Q: What does PBEsol give for Rb2K2Sr3CaBi4 (space group Fmm2) (lattice fixed to that of Rb2K2Sr3CaSb4) (remark: without LO-TO splitting)?
A: The highest-frequency Γ mode without LO–TO splitting is 180 1/cm.

Q: What does HSE12s give for GaB3As2PSb (space group Cm)?
A: The electron effective mass m* is 0.30 mₑ.

Task: estimate the mBEEF result for La6IrO12 (space group R-3).
Answer: magnetization M 0.2 μ_B/atom

Task: estimate the PBEsol result for Si2C3 (space group I-4m2) (external pressure of 10 GPa).
Answer: V/N 9 Å3/atom

Task: estimate the r²SCAN result for Ca5Bi2O2 (space group P4/mmm).
Answer: direction-averaged hole mass m_h (harmonic mean) 0.222 mₑ and Γ-point frequency of the computational cell's topmost phonon branch 435.5 1/cm

Task: estimate the PBEsol result for CsLaTeSe (space group R3m).
Answer: ΔE_f -1.6 eV/atom

Q: What does PET-OMat-S (machine-learned potential) give for Cu5NiSn3Sb3 (space group R3)?
A: The isotropic aggregate V_S is 1.845 km s⁻¹ and the Debye temperature Θ_D from the average sound velocity is 230.8 K.

Task: estimate the TASK result for CoAu2CuSn2 (space group Immm) (+0.75% uniaxial deformation along [100]) (remark: not the ground state).
Answer: computed energy gap 0.0 eV

Task: estimate the WC result for Ag2InBS4 (space group I-4).
Answer: electron effective mass m* 0.16 mₑ

Q: What does PBEsol give for Sr2PtP (space group Amm2)?
A: The density of states N(E) averaged over approximately E_F ± 0.2 eV is 0.587 states/eV per atom, the ⟨v_F⟩ is 3.029 10⁵ m/s, the arithmetic mean of the Voigt and Reuss shear moduli is 25.92 GPa, the isotropic Young's modulus in the Voigt–Reuss–Hill (VRH) scheme is 67.06 GPa, the direction-averaged Drude plasma frequency is 2.663 eV and the ⟨ρλ⟩ (orientational average) is 25.18 10⁻¹⁶ Ω m².

Task: estimate the PBEsol result for ZnTe (space group F-43m) (-0.8% uniaxial strain along [111]).
Answer: V/N 28 Å3/atom
In the lab, unstrained ZnTe (F-43m) shows a volume of 28.22 Å³/atom (diffraction).

Task: estimate the PBEsol result for MgGeN2 (space group R-3m).
Answer: V/N 9 Å3/atom

Q: What does PET-OMat-S (machine-learned potential) give for Mg4PdTl (space group I422) (remark: without LO-TO splitting)?
A: The highest-frequency Γ mode without LO–TO splitting is 243 1/cm.

Q: What does r²SCAN give for FeB-type MnB (space group Pnma) (-1% biaxial strain in the (100) plane) (remark: without LO-TO splitting)?
A: The highest-frequency Γ mode without LO–TO splitting is 800 1/cm.

Task: estimate the evGW0@r2SCAN result for cubic AlN (space group F-43m) (uniaxially strained by -3% along [110], zero transverse strain).
Answer: computed energy gap 5.1 eV
Measurements on unstrained AlN (zinc blende, F-43m) find a band gap of 5.34 eV (indirect).

Task: estimate the SevenNet-l3i5 (machine-learned potential) result for Zr2Fe2Al (space group Immm) (-1.5% uniaxial deformation along [100]).
Answer: V/N 16 Å3/atom

Task: estimate the r²SCAN result for LaTeI (space group P4/nmm) (remark: without LO-TO splitting).
Answer: highest-frequency Γ mode without LO–TO splitting 145 1/cm

Q: What does r²SCAN give for Al3BAs4 (space group Pmm2) (lattice fixed to that of Al3BP4)?
A: The computed min. direct gap is 0.954 eV.

Q: What does DD-RSH-CAM give for Li5PS (space group P4/mmm)?
A: The computed energy gap is 2.4 eV.

Q: What does PBEsol+D3(BJ) give for AlGaPSb (space group Pmc21)?
A: The electron effective mass m* is 0.16 mₑ.

Task: estimate the HSE06 result for Rh2Zr3Cd (space group Fmmm).
Answer: computed energy gap 0.0 eV

Task: estimate the PBEsol+DMFT result for Mn2AlB2 MAB phase (space group Cmmm).
Answer: maximum dynamically screened moment of a d shell in the paramagnetic state 0.481 μB, highest instantaneous on-site magnetic moment of the d electrons 1.872 μB and m*/m_band 1.645

Task: estimate the PET-OMAD-S (machine-learned potential) result for Al4NP2As (space group Amm2).
Answer: arithmetic mean of the Voigt and Reuss shear moduli 42.90 GPa, isotropic Young's modulus in the Voigt–Reuss–Hill (VRH) scheme 111.0 GPa, polycrystalline Poisson's ratio ν (Hill average) 0.293, Vickers hardness predicted by an empirical model 6.477 GPa, polycrystalline longitudinal elastic wave velocity v_l 7.016 km s⁻¹ and isotropic aggregate V_S 3.794 km s⁻¹

Q: What does PBEsol give for BaRh2Cu (space group R-3m)?
A: The density of states N(E) averaged over approximately E_F ± 0.2 eV is 1.039 states/eV per atom, the ⟨v_F⟩ is 1.742 10⁵ m/s, the arithmetic mean of the Voigt and Reuss shear moduli is 33.23 GPa, the isotropic Young's modulus in the Voigt–Reuss–Hill (VRH) scheme is 87.95 GPa, the elastic stiffness coefficient c11 is 218.4 GPa and the elastic stiffness coefficient c12 is 79.59 GPa.